orthorhombic Ag7Cu (Cmmm, No. 65) | HSE06 | calculated electronic band gap: 0.00 eV
tetragonal Al4CoCuNi2 (P4mm, No. 99), neutral aluminum on the cobalt site (Al_{Co}), 32-atom cell | GGA-PBEsol | avg. 1NN radial relaxation around the defect (+ outward, − inward): 0.113 Å | maximum atomic displacement in the host lattice: 0.126 Å
VPd6Cu2 (C2/m) | r²SCAN | mean density of states in a window of roughly ±0.4 eV centred on E_F: 0.830 states/eV per atom
cubic B4NbTa3 (Pm-3m, No. 221) | LAK | mean density of states in a window of roughly ±0.4 eV centred on E_F: 0.179 states/eV per atom
CaOBr (C2/m), sheet, 1 layer | r2SCAN+D3(BJ) | E_vac − E_CBM: 4.38 eV
orthorhombic Ge2Sr (Pnma, No. 62) | GGA-PBEsol | enthalpy of formation: -0.52 eV atom⁻¹
cubic MoTa3(110) surface (Fm-3m, No. 225), 9.2 Å film | r²SCAN | electron work function: 4.74 eV
tetragonal As2FeZr (P4/nmm, No. 129), neutral zirconium on the iron site (Zr_{Fe}), 32-atom cell, from the pure elements | BEEF-vdW (remark: doubtful: it includes the strain energy of another functional's geometry) | E_f: 1.38 eV
K2OsO2Cl4 (I4/mmm), (101) surface, 16.3 Å film | HSE06 | E_vac − E_CBM: 3.82 eV
hexagonal Al3Co2PtZr3 (P-62m, No. 189), rhodium-for-cobalt substitution (Rh_{Co}), 1 in 6 | GGA-PBEsol | substitution energy: -0.85 eV
trigonal CdNa2STe(11-20) surface (P3m1, No. 156), 9.1 Å film | LDA | E_vac − E_CBM: 3.16 eV
tetragonal BBe4 (P4/nmm, No. 129), zinc-for-beryllium substitution (Zn_{Be}) (11-fold site), 6.25% Zn | r²SCAN | mean density of states in a window of roughly ±0.4 eV centred on E_F: 0.094 states/eV per atom
cubic SiV3, magnesium-for-silicon substitution (Mg_{Si}), 1 in 8 | optPBE-vdW | mean density of states in a window of roughly ±0.4 eV centred on E_F: 1.289 states/eV per atom
monoclinic Ag2GeS3(010) surface (P21/c, No. 14), 9.7 Å film | LDA | E_vac − E_VBM: 5.89 eV
O1-NiO2 | HSE06+D3(BJ) | calculated maximum bandgap in the neighbourhood of the Fermi energy: 2.747 eV | calculated HOMO-LUMO energy gap ΔE_HL: 2.747 eV
zircon-type AsO4Yb | HSE06 | density: 6.899 g/cm^3 | nearest-neighbor distance averaged over all atoms: 1.781 Å | unit-cell parameter a: 6.949 Å | length of lattice vector c: 6.221 Å | average distance from As to its 4 nearest neighbors: 1.688 Å; vs experiment: a = 6.971, c = 6.243 Å (293 K, diffraction)
tetragonal O6Sr2WZn (I4/m, No. 87), scandium-for-strontium substitution (Sc_{Sr}), 1 in 6 | r2SCAN+rVV10 | calculated HOMO-LUMO energy gap ΔE_HL: 0.000 eV
orthorhombic Cu3SiY2 (Pmm2, No. 25), aluminum-for-silicon substitution (Al_{Si}), 1 in 4 | optB86b-vdW (remark: doubtful: it includes the strain energy of another functional's geometry) | substitution energy: 0.52 eV
rhombohedral B2CV6 (R-3, No. 148) | RPA@r2SCAN | enthalpy of formation: -0.27 eV atom⁻¹
InCrS3 (Cmc21), sheet, 2 layers | r²SCAN | net magnetic moment μ: 0.60 μ_B/atom
rhombohedral CHf6Sn(11-20) surface (R-3, No. 148), 12.7 Å film | r²SCAN | mean density of states in a window of roughly ±0.2 eV centred on E_F: 0.793 states/eV per atom
tetragonal Br4Cl2MnTl2(101) surface (I4/mmm, No. 139), 17.1 Å film | r²SCAN | calculated electronic band gap: 0.69 eV
B1 CNb | LDA | mean density of states in a window of roughly ±0.4 eV centred on E_F: 0.374 states/eV per atom
orthorhombic AuSb2Sn(100) surface (Cmmm, No. 65), 5.9 Å film | r²SCAN | nearest-neighbor distance averaged over all atoms: 2.766 Å | distance between the top and bottom atomic planes of the slab: 2.825 Å | shortest nearest-neighbor distance: 2.736 Å